Calculated properties

According to MGGAC, Ge substituting for Ga in Sc2GaAl2N5 (R-3m) (1 in 4) has a calculated widest gap near the Fermi level of 1.815 eV and a calculated gap between filled and empty levels of 0.000 eV.

At the HSE03 level, the (110) surface of CaMg5La4 (P4/mmm) (11.1 Å film) (remark: doubtful: it includes the strain energy of another functional's geometry) shows a surface energy of 0.77 J/m2.

According to PBEsol, DyAgSn (P63mc, #186) has a lattice constant a of 4.677 Å, a lattice constant c of 7.356 Å, a density of 9.273 g/cm³, a mean distance to the nearest neighbour of 2.869 Å and a shortest distance between two atoms of 2.774 Å. In experiments on it, a = 4.683, c = 7.344 Å (Guinier X-ray powder diffraction).

At the r²SCAN level, PbTa2V2O11 (R-3m) shows a calculated band gap of 3.05 eV. Experimentally, PbTa2V2O11 (Cm) has a band gap of 2.24 eV (powder, UV-vis diffuse reflectance).

At the rev-vdW-DF2 level, a freestanding sheet of Pb2Bi2S5 (P-3m1, #164) (thickness of 2 layers) shows a cleavage energy of 0.29 J/m2.

According to HSEsol, Ti4C3Bi (R-3m) (remark: doubtful: the average over energy may be far from the value at the Fermi level itself, and can even change the other way) has a density of states within about 0.4 eV of the Fermi level of 0.471 states/eV per atom.

At the r²SCAN level, a neutral Co vacancy (site 2 of 4) in TaNb2MoCo12 (I4mm, #107) (32 atoms per supercell) shows a mean outward shift of the defect site's first shell of neighbours of -0.010 Å and a largest shift of a host atom of 0.090 Å.

At the HSE06 level, a (11-20)-oriented surface of PbSn2Se2Te (P3m1, #156) (film thickness 4.3 Å) shows a calculated smallest direct gap of 1.886 eV.

According to vdW-DF3-opt1, a Cl substitutional on Te in Cu2ZnAlTe4 (I-42m, #121) (sublattice concentration 1/16) (remark: doubtful: it includes the strain energy of another functional's geometry) has a substitution energy of -0.86 eV.

At the rVV10 level, a Sb substitutional on Te (site 1 of 2) in ordered PtS0.75Se0.75Te0.5 (P1, #1) (sublattice concentration 1/4) shows a density of states within about 0.4 eV of the Fermi level of 0.376 states/eV per atom.

According to LDA, ordered Ba0.5Sr0.5Co2O3 (C2/m, #12) has a net magnetic moment of 0.55 μB/atom.

According to PBEsol+DMFT, a (100)-oriented surface of DyNiSb2 (P4/nmm, #129) (film thickness 4.3 Å) has a largest lasting moment of a d shell in the paramagnet of 0.072 μB, a largest instantaneous moment of a d shell of 0.978 μB and a mass enhancement of the quasiparticles of 1.145.

At the PBEsol level, a (11-20)-oriented surface of BaGaSnH (P3m1, #156) (film thickness 11.3 Å) shows an electron affinity of 3.48 eV.

At the LDA level, the (11-20) surface of CaScB4 (P6/mmm) (9.5 Å film) (remark: doubtful: it includes the strain energy of another functional's geometry) shows a surface energy of 2.32 J/m2.

According to r²SCAN, MgScTiS4 (Imma, #74) has a lattice constant a of 7.375 Å, a lattice constant b of 7.489 Å and a lattice constant c of 10.54 Å.

According to r²SCAN, a neutral Ti-on-Nb antisite in TiNbMo6 (P4/mmm) (32-atom cell, from the pure elements) has a formation energy of -0.07 eV.

According to HISS, a (110) thin film of PdAuIn2 (≈12 Å thick, In → Sb substitution at the outermost In sites) (remark: doubtful) has a density of states within about 0.2 eV of the Fermi level of 0.209 states/eV per atom.

According to mBEEF, a neutral Se vacancy (site 3 of 7) in NbW3Se7Te (P3m1, #156) (48-atom cell, chemical potentials of the pure elements) (remark: doubtful: it includes the strain energy of another functional's geometry) has a formation energy of 3.26 eV.

At the HSE06 level, InB3N4 (P3m1, #156) shows a calculated smallest direct gap of 1.107 eV.

At the LDA level, a Br substitutional on S (next to 1 Ag, 2 In and 1 Sn) in AgIn3Sn2S8 (R3m, #160) (sublattice concentration 1/16) (remark: doubtful: it includes the strain energy of another functional's geometry) shows a substitution energy of -0.64 eV.

At the PBEsol level, CrFe2Ni5 (I4/mmm, #139) (remark: doubtful) shows a net magnetic moment of 0.66 μB/atom.

At the HSE06 level, a (10-10)-oriented surface of Hf6GaBi2 (P-62m, #189) (film thickness 6.6 Å) (remark: doubtful: it includes the strain energy of another functional's geometry) shows a surface energy of 1.45 J/m2.

According to r²SCAN, Zn substituting for In in Ca5In2 (C2/c) (1 in 8) has a lattice constant b of 16.15 Å, a lattice constant c of 7.214 Å, a mean distance from the doped site to its 10 nearest neighbours of 3.429 Å and a change in volume per atom of -0.567 %.

According to r2SCAN+rVV10, the (010) surface of MnFe3Co2 (Cmmm) (11.9 Å film) has a net magnetic moment of 2.53 μB/atom.

At the LDA level, the neutral Li interstitial in Sb3AsTe3 (C2/m, #12) (42 atoms per supercell) shows a density of states within about 0.4 eV of the Fermi level of 0.337 states/eV per atom.

At the r²SCAN level, Y2IrIn (P4/mmm, #123) shows a lattice constant a of 3.437 Å and a lattice constant c of 7.914 Å.

According to HSE06, an As substitutional on Se (site 1 of 4) in Zn3SSe2 (Cm, #8) (sublattice concentration 1/12) has a substitution energy of 2.63 eV.

At the r²SCAN level, ordered Mg0.5Cd0.25Zn0.25S (Cm, #8) shows a volume of 22.5 Å³/atom.

At the mBEEF level, a (10-10)-oriented surface of Rb3HCl2 (P-3m1, #164) (film thickness 11.7 Å) shows an electron affinity of 0.91 eV.

At the TM level, a neutral Te interstitial in KTlTe5 (Cm) (28-atom cell) (remark: doubtful) shows a density of states within about 0.4 eV of the Fermi level of 0.242 states/eV per atom.

According to PBEsol, Pt2Co5Cu (Cmmm, #65) has a density of states within about 0.4 eV of the Fermi level of 1.181 states/eV per atom, a spin polarisation near the Fermi level of -61.87 %, a shear modulus (Hill average) of 103.3 GPa, a Young's modulus (Hill average) of 270.1 GPa, a highest zone-centre vibration of the computed cell of 275.5 cm⁻¹ and a largest spin moment on one atom of 1.726 μB.

According to HSE06, a (001)-oriented surface of SrMg6La5 (Immm, #71) (film thickness 8.4 Å) (remark: doubtful: it includes the strain energy of another functional's geometry) has a surface energy of 0.83 J/m2.